Formula; Symmetry; Case; Method; Remark; Total magnetic moment per atom [Bohr magnetons per atom]; measured
tetragonal Sc4FeGa3; P4/mmm, tetragonal; (110) facet, 9.1 Å film; HSE; -; 0.15; -
monoclinic Co2Pt5Ni3; C2/m, monoclinic; (100) facet, 16.3 Å film; GGA-PBEsol; -; 0.79; -
rhombohedral CoNiCu3; R3m, rhombohedral; -; HISS; -; 0.57; -
trigonal ZrTiMn4; P-3m1, trigonal; (10-10) facet, 4.1 Å film; GGA-PBEsol; doubtful; 0.89; -
tetragonal CrZn4; I4/m, tetragonal; (110) facet, 12.6 Å film; vdW-DF; -; 0.70; -
tetragonal CoPtNi2; I4/mmm, tetragonal; (100) facet, 5.4 Å film; optB88-vdW; -; 0.92; -
RuCo2Ni; P-6m2; -; HSE; -; 1.49; -
rhombohedral LiCrSe2; R-3m, rhombohedral; (11-20) facet, 14.6 Å film; r2SCAN+rVV10; -; 0.75; -
cubic HfCrRuAl; F-43m, cubic; (110) facet, 15.4 Å film; AM05; -; 0.76; -
trigonal Ti3Pd4In2; P-3m1, trigonal; -; LDA+SOC; -; 0.02; -
VOF; Pnma; (001) surface, 10.3 Å film; r²SCAN; -; 0.67; -
trigonal CsVMo2O8; P-3m1, trigonal; -; DFT-LDA; -; 0.17; -
orthorhombic Co2Ge; Pnma, orthorhombic; (100) facet, 9.9 Å film; GGA-PBEsol; -; 0.54; -
MnSnS4; P2/m; sheet, 2 layers; DFT-LDA; -; 0.47; -
Pd4Ni; I4/mmm; (001) surface, 9.3 Å film; MS1; -; 0.40; -
orthorhombic BaAu2VSe4; I222, orthorhombic; (010) facet, 7.8 Å film; r²SCAN; -; 0.12; -
rhombohedral CoRhF6; R-3, rhombohedral; (11-20) facet, 5.0 Å film; GGA-PBEsol; -; 0.50; -
orthorhombic HfCrAl4; Pmma, orthorhombic; (001) facet, 19.7 Å film; BEEF-vdW; -; 0.30; -
beta-USi2; -; -; DFT-LDA; -; 0.42; -
trigonal CoPdNi4; P3m1, trigonal; (11-20) facet, 5.1 Å film; GGA-PBEsol; -; 0.83; -
rhombohedral Ta2Co3Au2; R-3m, rhombohedral; (0001) facet, 13.3 Å film; r²SCAN; doubtful; 0.31; -
zircon-type HoVO4; -; (100) facet, 7.1 Å film; rev-vdW-DF2+U; -; 0.67; -
tetragonal BaCrS2; P4/nmm, tetragonal; (001) facet, 9.0 Å film; GGA-PBEsol; -; 0.98; -
monoclinic GdCuS2; P2_1/c, monoclinic; -; HSE12s; -; 1.75; -
orthorhombic CoNi3; Imm2, orthorhombic; -; DFT-LDA; -; 0.89; CoNi3 (alloy, Fm-3m): saturation moment per atom 0.9625 μB (magnetic induction)
Co2PtNi2; -; (10-11) film, about 9 Å thick (on the ordered crystal's own axes), with Mn for the outermost Co; r²SCAN; -; 1.36; -
orthorhombic Cs2InCrI3Cl3; Fmm2, orthorhombic; -; GGA-PBEsol; -; 0.30; -
SrNiF4; -; (010)-oriented film, about 7 Å thick (on the ordered crystal's own axes); vdW-DF-cx; not the ground state; 0.33; -
rhombohedral LaPu2B6C3; R-3m, rhombohedral; -; HSE; not the ground state; 0.80; -
tetragonal MgNiN; P4/mmm, tetragonal; (110) facet, 13.2 Å film; HSE; -; 0.34; -
orthorhombic FeCo4Pd5; Pmmm, orthorhombic; -; GGA-PBEsol; -; 1.22; -
monoclinic V2CdCl6; C2/m, monoclinic; -; r²SCAN; not the ground state; 0.67; -